First-principles data

ScSiGe (Cmcm) by PBEsol (remark: doubtful) -> electronic density of states near the Fermi level (within about 0.2 eV) 0.376 states/eV per atom
β-magnesium molybdate, ε_biax = -0.75% in the (001) plane by PBEsol0 -> calculated electronic band gap 6.06 eV [experiment: MgMoO4 (C2/m): optical gap 4.97 eV (the energy at which the edge's Urbach tails converge, from 100 to 500 K, by optical absorption, on a single crystal)]
SrGaSiH (P3m1), ε_biax = +1.2% in the (10-10) plane by PBEsol (remark: doubtful: two programs disagree under PBEsol) -> hole effective mass m_h* harmonically averaged over directions 0.461 m0
Sb7PS12 (Pm) by rev-vdW-DF2 -> calculated electronic band gap 0.78 eV
AgAuCu4 (C2/m), ε = -1.5% along [010], all other strain components zero by PBEsol -> electronic density of states near the Fermi level (within about 0.4 eV) 0.280 states/eV per atom, total energy per atom referenced to zero strain 1.823 meV per atom, uniaxial stress σ (positive in tension) -2.873 GPa
YbFe2Ge2 (I4/mmm), spins alternating (001) planes by HSE06 (remark: doubtful) -> electronic density of states near the Fermi level (within about 0.4 eV) 0.459 states/eV per atom
Li8TeSe3O16 (P2) by DSH -> calculated lowest direct bandgap 6.192 eV, 50th-percentile optical transition energy 13.81 eV
BeMg3S2Se2 (R3m), ε_biax = -2.25% in the (10-10) plane by HSE06 -> calculated electronic band gap 3.52 eV
Hf2Zr2C3O (R-3m), 5 GPa by HSE06 -> calculated electronic band gap 0.00 eV
Pd3Si4 (C2/m), ε_biax = +2% in the (001) plane by r²SCAN -> a-axis length 12.19 Å, lattice parameter b 3.744 Å, c 4.953 Å, ρ 6.371 g/cm3, average nearest-neighbor distance 2.436 Å, shortest Si–X distance (X in the first shell) 2.348 Å
MgCdHg4P4 (C2/m) by HLE17 -> electronic density of states near the Fermi level (within about 0.2 eV) 0.117 states/eV per atom
ScVCr2O6 (R3) by MACE-MPA-0 (machine-learned potential) (remark: not the ground state) -> bulk modulus B 192 GPa
TiPtSe4 (P2/m), 1.5 GPa by r2SCAN+D3(BJ) -> cell volume per atom 21.1 Å3/atom
MnCo3Al2 (P4/mmm) by LDA -> calculated electronic band gap 0.00 eV
Ru4Co2PdNi (Amm2) by r²SCAN -> magnetic moment per atom 0.73 μ_B/atom
La3Au3Sb4 (I-43d) by r²SCAN -> formation energy per atom -1.10 eV per atom
Ta2Ru (P-3m1) by HSE06 -> cell volume per atom 16.2 Å3/atom
Sn7S2SeTe4 (R3m) by r²SCAN (remark: doubtful: the gap is so narrow that the bands may be inverted) -> hole effective mass m_h* harmonically averaged over directions 0.957 m0
MnTeS2 (R-3m), +2% biaxial (0001) strain at constant perpendicular cell length by LDA -> total energy per atom referenced to zero strain 9.430 meV per atom, mean in-plane stress σ_∥ (positive = tensile) 3.753 GPa
HfSn2PtS8 (P3m1), +3.6% biaxial (0001) strain at constant perpendicular cell length by GW (G0W0 from HSE06) -> calculated electronic band gap 1.61 eV
RbNaCuP (P21/m) by PBE0 -> calculated lowest direct bandgap 2.626 eV
Ti2NbSiGe5 (C2), 2 GPa by r²SCAN -> cell volume per atom 15.4 Å3/atom
Zn4S2SeTe (Aem2) by PET-OMAD-S (machine-learned potential) -> bulk modulus B 63 GPa
Bi2InGaC2O2 (P3m1) by WC -> calculated lowest direct bandgap 0.886 eV
AgCuBr6 (P312) by PBEsol -> formation energy per atom -0.22 eV per atom
Bi2GaS4I (C2/m) by PBEsol -> m_e* 0.38 m0
Ti4NbCu3 (P4/mmm) by PBEsol+DMFT -> long-time d-shell moment in the paramagnet (maximum over sites) 0.638 Bohr magnetons, max. instantaneous d moment 1.773 Bohr magnetons, mass enhancement m*/m 1.448
CrSn2O6 (P42/mnm), -0.8% uniaxial strain along [110] by r²SCAN -> maximum site-projected spin moment 2.084 Bohr magnetons, 50th-percentile optical transition energy 4.920 eV, total energy per atom referenced to zero strain 1.012 meV per atom, uniaxial stress σ (positive in tension) -3.204 GPa
C6H5NSe3 (P21/m), 1 GPa by DD-PBE0 -> calculated electronic band gap 1.52 eV
VCo4Si5 (P3m1) by MACE-MPA-0 (machine-learned potential) (remark: without LO-TO splitting) -> top zone-centre optical mode 348 1/cm
Ni9AuSb2 (P4/mmm) by r²SCAN -> magnetic moment per atom 0.12 μ_B/atom
orthorhombic silver aluminium oxide by DD-PBE0 -> calculated electronic band gap 2.89 eV [experiment: band gap 2.95 eV (powder)]